{"compound": "BrCu-IV", "expt.": "BrCu (F-43m): volume = 23.09 Å³/atom (diffraction)", "method": "PET-MAD-S 1.6+D3(BJ) (machine-learned potential)", "volume [Å³ per atom]": 21}